Simulation summary

LDA predicts that Sc<sub>5</sub>Se<sub>4</sub> (space group I4/m, no. 87) has a mean density of states in a window of roughly ±0.4 eV centred on E<sub>F</sub> of 0.847 states/eV per atom.
AM05 predicts that Ba2LaRuO6 (space group P-1) (remark: not the ground state; doubtful: the moment doesn't fit the electron count, so bands are partly filled on this k-mesh) has a highest spin moment of any atom of 1.848 Bohr magnetons. Measurements on Ba2LaRuO6 (P-1) find an ordered moment of 1.96 μB (powder, for Ru, neutron diffraction).
mBEEF predicts that LaYbH2O4 (space group Pm) (remark: doubtful: the cell and its end members may not have kept one structure) has an E<sub>mix</sub> (ref. YbHO<sub>2</sub> and LaHO<sub>2</sub>, both P21/m) of 31.08 meV atom⁻¹.
PBEsol predicts that a neutral Hg-site vacancy (V<sub>Hg</sub>) in Hg<sub>2</sub>SiTe<sub>4</sub> (space group I-42m, no. 121) (relative to the pure elements, supercell of 35 atoms) (remark: doubtful) has a formation energy of 1.42 eV.
PET-MAD-S 1.6 (machine-learned potential) gives a B atom occupying a Si lattice site (B<sub>Si</sub>) (site 4 of 5) in Ge<sub>2</sub>Si<sub>5</sub>C (space group Cm, no. 8) (substituted fraction x = 1/30) an energy of substitution of 1.60 eV.
PBEsol gives Bi at a substitutional site (Bi<sub>In</sub>) in In (space group I4/mmm, no. 139) (substituted fraction x = 1/32) an energy of substitution of 0.08 eV.
MACE-MPA-0 (machine-learned potential) gives InLuO<sub>3</sub> (space group Cmcm, no. 63) a ΔH<sub>f</sub> of -2.69 eV/atom.
PBEsol predicts that PtNi<sub>3</sub>Al<sub>6</sub> (space group P3m1, no. 156) has a lowest zone-centre optic mode frequency (negative when imaginary) of 92.76 cm^-1.
PBEsol+DMFT gives the neutral H interstitial (H<sub>i</sub>) in HfFeCo<sub>4</sub> (space group F-43m, no. 216) (cell size N<sub>atoms</sub> = 24) a largest persistent d-electron local moment in the paramagnet of 2.588 Bohr magnetons and a largest unscreened (instantaneous) d-shell local moment of 2.787 Bohr magnetons.
r2SCAN predicts that neutral Rh on the Pd site (Rh<sub>Pd</sub>) in Sc<sub>4</sub>Rh<sub>2</sub>PdZn (space group R-3m, no. 166) (cell size N<sub>atoms</sub> = 32) has an average outward displacement of the defect's nearest neighbors of -0.029 Å and a largest displacement of a host atom of 0.030 Å.
MACE-MPA-0 (machine-learned potential) gives neutral Zn on the Ag site (Zn<sub>Ag</sub>) in Sc<sub>4</sub>AgCu<sub>2</sub>Zn (space group R-3m, no. 166) (relative to the pure elements, supercell of 32 atoms) a formation energy of -0.21 eV.
HSE06 gives the (100) surface of Ag3In (space group Pmmn) (9.4 Å film) a work function φ of 4.39 eV.